Simulation summary

| compound | space group | case | lab value | method | remark | result |
|---|---|---|---|---|---|---|
| trigonal V3S2Te4 | No. 156 | - | - | rev-vdW-DF2 | - | volume 22.5 Å³/atom |
| monoclinic Sc5S6 | No. 12 | - | - | DFT (r2SCAN) | - | lattice constant a 6.371 Å; lattice constant b 11.02 Å; lattice constant c 6.357 Å; density 3.294 g/cm³; mean distance to the nearest neighbour 2.586 Å; β of the conventional cell 109.5 ° |
| tetragonal Ti2Cu3 | No. 139 | +0.5% biaxial strain in the (001) plane | unstrained Ti2Cu3 (I4/mmm): volume 13.77 Å³/atom (diffraction) | EAM (force field) | - | volume 14.2 Å³/atom |
| hexagonal B2Cl3I3 | No. 174 | at 0.5 GPa | - | PBEsol+D3(BJ) | - | theoretical band gap 2.51 eV |
| tetragonal Cr3HfCN3 | No. 123 | - | - | DFT (r2SCAN) | - | volume 10.0 Å³/atom |
| tetragonal Ir2CoAl3 | No. 123 | - | - | DFT-PBEsol | - | lowest optical phonon at the zone centre (negative if imaginary) 99.89 cm⁻¹ |
| orthorhombic YAlGeO5 | No. 55 | +3.38% shear strain between [100] and [001] | - | MACE-MPA-0 (machine-learned potential) | - | energy relative to the unstrained cell 3.968 meV/atom; shear stress 3.417 GPa |
| cubic LaPd2 | No. 227 | - | - | v2-sregTM | - | density of states within about 0.2 eV of the Fermi level 0.499 states/eV per atom |
| tetragonal NiCo2Ge2 | No. 127 | at 5 GPa | - | DFT-PBEsol | - | volume 11.5 Å³/atom |
| TiCr4Mo2 | R-3m | - | - | SG4 | - | density of states within about 0.2 eV of the Fermi level 0.556 states/eV per atom |
| monoclinic HgClI | No. 11 | - | - | rev-vdW-DF2 | without LO-TO splitting | highest zone-center phonon frequency 267 cm-1 |
| Ti3ZrO | Pm-3m | - | - | hybrid DFT (HSE06) | - | volume 15.1 Å³/atom |
| cubic IrCo | No. 221 | - | - | DFT (r2SCAN) | not the ground state | formation energy 0.10 eV/atom |
| trigonal K2NaTa3O9 | No. 164 | -1.6% biaxial strain in the (0001) plane | - | hybrid DFT (HSE06) | - | theoretical smallest direct gap 3.840 eV; energy relative to the unstrained cell 7.889 meV/atom; mean in-plane stress, positive in tension -6.195 GPa |
| monoclinic Ti6TeS | No. 6 | - | - | hybrid DFT (HSE06) | doubtful: it includes the strain energy of another functional's geometry | formation energy -0.62 eV/atom |
| rhombohedral PdSnF6 | No. 166 | - | - | DFT-PBEsol | - | theoretical band gap 0.78 eV |